| Formula | Space group | Case | Functional | Remark | Atomic volume [Å³ per atom] | expt. |
|---|---|---|---|---|---|---|
| YOsGe3 | I4mm | - | HSE | - | 19.1 | - |
| SnSeS4 | P2/m | at p = 8 GPa | optB88-vdW | - | 19.6 | - |
| zinc telluride (ZnTe) | P6422 | (11-20) plane strained biaxially by +2.4% | bond-order (force field) | doubtful: it relaxed to a cell whose proportions differ from the given one's by over 8% | 25.1 | unstrained ZnTe (F-43m): volume = 28.22 Å³/atom (diffraction) |
| gallium antimonide (GaSb) | R-3m | - | r²SCAN | - | 29.1 | - |
| SrClBr | R-3m | - | HSE | - | 31.4 | - |
| Au5Pt | P4/mmm | - | EAM (force field) | - | 16.7 | - |
| Co3Si | P63/mmc | +1.2% uniaxial strain along [0001] | HISS | - | 9.8 | - |
| TaWAu8 | Cmmm | - | GGA-PBEsol | - | 16.8 | - |